Computed values

Formula, Symmetry, Case, Method, Remark, Result, experiment
Pd4Au3Ag2Sn3, P-3m1, +1.2% biaxial strain in the (11-20) plane, r²SCAN, -, lattice constant a 4.655 Å; lattice constant c 11.56 Å; density 12.33 g/cm³; mean distance to the nearest neighbour 2.772 Å; shortest distance from Ag to its first shell of neighbours 2.799 Å; longest distance from Ag to its first shell of neighbours 3.343 Å, -
TlAs, Pm-3m, -, GGA-PBEsol, -, density of states within about 0.2 eV of the Fermi level 0.598 states/eV per atom, -
AsTaO4, No. 52, -, r²SCAN, doubtful, hole mass (harmonic mean over directions) 3.591 m_e, -
TaBiCa2O6, No. 87, -, PBE0, -, calculated band gap 4.2 eV, -
PtSnSe4, -, "atomically thin sheet, +2.4% uniaxial strain in its plane, at right angles to a shortest lattice vector", PBE0@PBE, -, calculated band gap 2.1 eV, -
ilmenite NiTiO3, R-3, -1.2% uniaxial strain along [1-100], PET-OMat-S (machine-learned potential), -, volume 10 Å³ per atom, unstrained NiTiO3 (R-3): volume = 10.11 Å³/atom (diffraction)
rock-salt InN, Fm-3m, on the lattice of HfN, SCAN, -, calculated smallest direct gap 2.286 eV, unstrained InN (P63mc): band gap = 0.7 eV (photoluminescence)
Mo3S4Te2, -, "atomically thin sheet, +0.8% uniaxial strain along a shortest lattice vector", PBE0@PBE, doubtful, ionization energy 5.4 eV, -
ScVSi2, Pmc21, +3% uniaxial strain along [001], GGA-PBEsol, -, longest distance from V to its first shell of neighbours 2.770 Å; mean transverse strain -0.845 %, -
Fe4O3S3, No. 155, -, GGA-PBE, "not the ground state; doubtful: the run may have ended in a false, metastable or unconverged electronic or spin state", volume 12 Å³ per atom, -
ilmenite-type MgSiO3, -, -2% biaxial strain in the (0001) plane, HSE, -, calculated band gap 8.0 eV, "unstrained MgSiO3 (enstatite, Pbca): band gap = 8.8 eV (300 K, normal-incidence specular reflectance)"
CrMoSr2O6, No. 123, +2% biaxial strain in the (001) plane, DFT-LDA, not the ground state, lattice constant a 3.946 Å; lattice constant c 7.541 Å; density 5.927 g/cm³; mean distance to the nearest neighbour 2.065 Å; shortest distance from Mo to its first shell of neighbours 1.900 Å; longest distance from Mo to its first shell of neighbours 1.973 Å, -
VK3Ge2O7, No. 194, -, r²SCAN, -, magnetic moment 0.2 μB per atom, -
NbVSe4, No. 65, -, GGA-PBEsol, -, density of states within about 0.2 eV of the Fermi level 0.724 states/eV per atom; spin polarisation near the Fermi level 14.84 %; largest spin moment on one atom 0.347 μB, -
Sn3Ag2Au, No. 42, -, GGA-PBEsol, -, volume 21 Å³ per atom, -
Mg2Ca2OF6, No. 59, +2% biaxial strain in the (001) plane, PW91, -, calculated smallest direct gap 4.659 eV, -